Computed values

## cubic As3BiGa4 [P-43m, no. 215]
WC results
polycrystalline longitudinal sound velocity: 4.158 km s⁻¹
isotropic aggregate VS: 2.358 km s⁻¹
elastic-constant Debye temperature TD: 265.6 K

## cubic CoGaRuZr [F-43m, no. 216]
PET-OMat-S (machine-learned potential) results
polycrystalline longitudinal sound velocity: 5.622 km s⁻¹
isotropic aggregate VS: 2.968 km s⁻¹
elastic-constant Debye temperature TD: 402.4 K

## cubic PbPtTi [F-43m, no. 216], on the lattice of HfPtPb
r2SCAN results
polycrystalline longitudinal sound velocity: 3.690 km s⁻¹
isotropic aggregate VS: 1.902 km s⁻¹
elastic-constant Debye temperature TD: 225.8 K

## cubic Al4FeMn4Ni4Ru3 [P-43m, no. 215]
MACE-MPA-0 (machine-learned potential) results
polycrystalline longitudinal sound velocity: 6.063 km s⁻¹
isotropic aggregate VS: 3.129 km s⁻¹
elastic-constant Debye temperature TD: 447.0 K

## cubic Co4GaU [F-43m, no. 216]
PET-OMat-S (machine-learned potential) results
polycrystalline longitudinal sound velocity: 4.620 km s⁻¹
isotropic aggregate VS: 2.069 km s⁻¹
elastic-constant Debye temperature TD: 293.7 K

## zinc-blende CdSe [F-43m, no. 216]
PET-MAD-S 1.6 (machine-learned potential) results
polycrystalline longitudinal sound velocity: 3.521 km s⁻¹
isotropic aggregate VS: 1.662 km s⁻¹
elastic-constant Debye temperature TD: 181.5 K
experiment: CdSe (P63mc): longitudinal speed of sound = 3.86 km/s (single crystal, 300 K, piezoelectrically active mode), transverse speed of sound = 1.622 km/s (polycrystal, 295 K, ultrasonic pulse-echo), Debye temperature = 182 K

## cubic Ir7Ni [Fm-3m, no. 225]
PET-OMat-S (machine-learned potential) results
polycrystalline longitudinal sound velocity: 5.139 km s⁻¹
isotropic aggregate VS: 2.920 km s⁻¹
elastic-constant Debye temperature TD: 399.4 K

## NaCl-type AsIn, at 1 GPa
MACE-MPA-0 (machine-learned potential) results
polycrystalline longitudinal sound velocity: 3.986 km s⁻¹
isotropic aggregate VS: 2.045 km s⁻¹
elastic-constant Debye temperature TD: 239.7 K
experiment: AsIn (F-43m) at ambient pressure: longitudinal speed of sound = 4.2 km/s, transverse speed of sound = 2.35 km/s; AsIn (sphalerite, F-43m) at ambient pressure: Debye temperature = 249 K (0 K)